Calculated properties

- MnSiO4 in Cmmm: PBE volume per atom 8.8 Å^3/atom
- WN in P6$_3$mc, hexagonal: PBEsol volume per atom 10.0 Å^3/atom; vs observed: WN (P-6m2): volume = 10.23 Å³/atom (diffraction)
- NbVC$_2$ in R-3m, rhombohedral: PBE volume per atom 10.2 Å^3/atom
- TiO2(B) in C2/m: GFN1-xTB (tight binding) volume per atom 10.6 Å^3/atom; vs observed: TiO2 (P42/mnm): volume = 10.39 Å³/atom (300 K, diffraction)
- Hg2SeTe in R3m, -1% uniaxial strain along [0001]: PET-OMat-S (machine-learned potential) volume per atom 33.7 Å^3/atom
- Mg$_3$Zn$_3$N$_4$ in P2/m, monoclinic: PBEsol volume per atom 12.0 Å^3/atom
- fluorite SiO$_2$: LDA volume per atom 7.7 Å^3/atom; vs observed: SiO2 (P3221): volume = 12.55 Å³/atom (diffraction)
- NbZr$_2$TiN$_4$ in Cmmm, orthorhombic: PBE volume per atom 11.3 Å^3/atom
- LiCaInF6 in P-31c: PBE volume per atom 13.8 Å^3/atom
- Zr$_6$SiGeO$_{16}$ in C2, monoclinic: rigid-ion Morse (force field) volume per atom 11.2 Å^3/atom
- Li3AsO4 in Pmn21, +2.4% uniaxial strain along [001]: PET-OMAD-S (machine-learned potential) volume per atom 10.7 Å^3/atom
- Sn$_4$In$_2$CuAg$_9$ in Cm, monoclinic, +2% uniaxial deformation along [100]: PBEsol volume per atom 19.1 Å^3/atom
- Ga$_4$InP$_4$Sb in R3m, rhombohedral, -1% uniaxial deformation along [0001]: PET-OMAD-S (machine-learned potential) volume per atom 22.6 Å^3/atom
- NbTaC$_2$ in P4/mmm, tetragonal: RPBE volume per atom 11.4 Å^3/atom
- elpasolite-type InAgCs$_2$F$_6$, +1.5% uniaxial deformation along [001]: r²SCAN volume per atom 18.7 Å^3/atom
- PtPdSi in I-4m2: PET-OMat-S (machine-learned potential) (remark: doubtful) volume per atom 15.7 Å^3/atom
- InTe in Pnnm, orthorhombic: LDA volume per atom 29.5 Å^3/atom; vs observed: InTe (Fm-3m): volume = 29.22 Å³/atom (diffraction)
- Al$_5$Ta$_3$ in Pmmm, orthorhombic, biaxially strained by -2% in the (001) plane: PBE volume per atom 16.0 Å^3/atom
- ZnHgS$_2$ in P3m1, trigonal: PET-OMat-S (machine-learned potential) volume per atom 23.4 Å^3/atom
- vacancy-ordered double perovskite Cs2SnCl6 in Fm-3m, -1% biaxial strain in the (001) plane: PBEsol volume per atom 30.4 Å^3/atom; vs observed: unstrained Cs2SnCl6 (Fm-3m): volume = 30.97 Å³/atom (diffraction)
- trigonal Te in P3$_2$21, trigonal, -1% uniaxial deformation along [1-100]: PBEsol+D3(BJ) volume per atom 30.8 Å^3/atom; vs observed: unstrained Te (P3121): volume = 33.99 Å³/atom (diffraction)
- Mo$_2$WHfN$_4$ in P2/m, monoclinic, under 6 GPa: PET-MAD-S 1.6 (machine-learned potential) volume per atom 10.2 Å^3/atom
- AgAlTe2 in P3m1: PBEsol volume per atom 30.5 Å^3/atom; vs observed: AgAlTe2 (I-42d): volume = 29.31 Å³/atom (diffraction)
- La$_2$Se$_2$HI in Pmm2, orthorhombic: MACE-MPA-0+D3(BJ) (machine-learned potential) volume per atom 27.5 Å^3/atom